Calculated properties

According to PBEsol, trigonal LaYO<sub>3</sub> (P-3m1) has a formation energy of -3.53 eV per atom.
According to PET-OMat-S+D3(BJ) (machine-learned potential), a freestanding sheet of β-ZrNBr (1-layer) has a cleavage energy of 0.31 J/m².
According to LDA, a (11-20)-oriented hexagonal HfTaN<sub>2</sub> surface (P-6m2) (9.0 Å thin film) (remark: doubtful: it includes the strain energy of another functional's geometry) has a surface energy of 3.13 J/m².
According to PBE+D3(BJ), a freestanding sheet of monoclinic InGa<sub>3</sub>Se<sub>4</sub> (Cm) (2 monolayers) has a mean distance to the nearest neighbour of 2.492 Å, a height between the outermost atoms of 13.16 Å and a mean spacing of the layers of 8.074 Å.
At the EAM (force field) level, a (110)-oriented tetragonal ZrTiCu<sub>2</sub> surface (P4/mmm) (6.7 Å thin film) shows a surface energy of 1.88 J/m².
According to revTPSS, a neutral H interstitial defect (H<sub>i</sub>) in orthorhombic RuB<sub>2</sub> (Pmmn) (24-atom cell, B-rich growth conditions) (remark: doubtful: it includes the strain energy of another functional's geometry) has a formation energy of 1.63 eV.
According to PBE, trigonal BaCdAlSi<sub>2</sub> (P3m1) has a density of states within about 0.4 eV of the Fermi level of 0.441 states/eV per atom.
According to PBEsol, neutral Si on the Mo site (Si<sub>Mo</sub>) in tetragonal MoSiC<sub>2</sub> (P-4m2) (supercell of 32 atoms) has a mean outward shift of the defect site's first shell of neighbours of -0.109 Å and a largest shift of a host atom of 0.117 Å.
At the PBEsol level, a freestanding sheet of Ta<sub>3</sub>BrCl<sub>7</sub> (remark: doubtful: the cell and its end members may not have kept one structure) shows an energy of mixing from Ta3Br8 and Ta3Cl8 as such sheets of -2.716 meV/atom.
At the vdW-DF level, a sheet of TaWSe4 shows a work function of 5.46 eV.
At the MACE-MPA-0 (machine-learned potential) level, cubic Si<sub>7</sub>C (P-43m) shows a shear modulus (Hill average) of 39.17 GPa, a Young's modulus (Hill average) of 101.2 GPa, an energy of mixing from C and Si in the Fd-3m structure of 169.5 meV/atom, a Poisson's ratio (Hill average) of 0.293, a Vickers hardness (empirical estimate) of 5.914 GPa and a longitudinal speed of sound in a polycrystal of 7.312 km/s.
At the optB88-vdW level, a Cl-on-C substitution (Cl<sub>C</sub>) (site 2 of 2) in rhombohedral Hf<sub>4</sub>C<sub>3</sub>N (R-3m) (1 out of 12) shows a density of states within about 0.4 eV of the Fermi level of 0.235 states/eV per atom.
At the HSE03 level, cubic Ge<sub>3</sub>N<sub>4</sub> (I-43d) shows a calculated widest gap near the Fermi level of 2.712 eV and a calculated gap between filled and empty levels of 2.712 eV.
According to SevenNet-l3i5+D3(BJ) (machine-learned potential), zinc-blende AlN has a highest zone-centre vibration of the computed cell of 739.8 cm⁻¹.
At the PBEsol level, Fe substituting for Ti (site 1 of 4) in Hf2Ti4C3N3 (Cm) (25% Fe) shows a density of states within about 0.4 eV of the Fermi level of 0.355 states/eV per atom.
According to revPBE, orthorhombic Ga<sub>2</sub>AlAsSb<sub>2</sub> (Imm2) has a formation energy of -0.25 eV per atom.
According to PBE, a Si-on-Ga substitution (Si<sub>Ga</sub>) in tetragonal Ni<sub>2</sub>GaAl (P4/mmm) (25% Si doping) has a lattice constant a of 4.015 Å, a lattice constant c of 3.005 Å, a mean distance from the doped site to its 8 nearest neighbours of 2.397 Å and a change in volume per atom of -1.162 %.
At the PBE level, a (11-20)-oriented trigonal Cd<sub>2</sub>PI surface (P3m1) (4.3 Å thin film) shows an ionization energy of 5.55 eV.
According to PBE, a neutral P-on-N antisite in Ga4NP3 (P-4m2) (32-atom cell, from the pure elements) has a formation energy of -0.98 eV.
According to PBE, Cu substituting for Mn in MnHfO3 (R3c) (1 in 8) has a calculated widest gap near the Fermi level of 1.627 eV and a calculated gap between filled and empty levels of 0.000 eV.
At the LDA level, rhombohedral Ge<sub>9</sub>Si (R3m) shows a lattice constant a of 3.958 Å and a lattice constant c of 48.40 Å.
According to PBEsol, trigonal InGa<sub>2</sub>AlSb<sub>4</sub> (P3m1) (remark: without LO-TO splitting) has a highest zone-center phonon of 312 cm⁻¹.
At the PET-OMat-S (machine-learned potential) level, monoclinic Ru<sub>4</sub>Cu<sub>3</sub>Al<sub>3</sub> (C2/m) (remark: without LO-TO splitting) shows a highest zone-center phonon of 345 cm⁻¹.
At the RPBE level, an In-on-Sn substitution (In<sub>Sn</sub>) (site 2 of 2) in rhombohedral MgCdSn<sub>2</sub>O<sub>6</sub> (R3) (25% In doping) (remark: doubtful) shows a net spin moment of the cell of 1 μB and a largest spin moment on one atom of 0.132 μB.
According to SevenNet-0+D3(BJ) (machine-learned potential), a (010)-oriented M'-type YTaO<sub>4</sub> surface (10.8 Å thin film) has a surface energy of 0.95 J/m².
According to PBE+D4, a freestanding sheet of Ga<sub>2</sub>TeSe has a calculated band gap of 1.45 eV.
At the PBE+D3 level, the (110) surface of zinc-blende AlAs (F-43m) (10.1 Å film) shows a calculated band gap of 0.82 eV. Experiment gives bulk AlAs (zinc blende, F-43m) a band gap of 2.1 eV (photoresponse of surface barrier contact).
At the PET-OMat-S (machine-learned potential) level, a (110)-oriented monoclinic WMoGe<sub>2</sub>Si<sub>2</sub> surface (C2/m) (12.0 Å thin film) shows a surface energy of 1.69 J/m².
According to PBE, rhombohedral LaY (R3m) has a density of states within about 0.2 eV of the Fermi level of 1.557 states/eV per atom.
At the PBE level, a (110)-oriented cubic LiCrRu<sub>2</sub> surface (Fm-3m) (4.1 Å thin film) (remark: doubtful) shows a density of states within about 0.2 eV of the Fermi level of 1.196 states/eV per atom.
According to HSE06, a freestanding sheet of Mo<sub>2</sub>SeTe<sub>3</sub> (remark: doubtful: the step to a band edge, which was taken from another method's bands, may not hold here) has an ionization energy of 4.63 eV.
At the LDA level, 1T-HfSe<sub>2</sub> shows a volume of 23.3 Å³ per atom.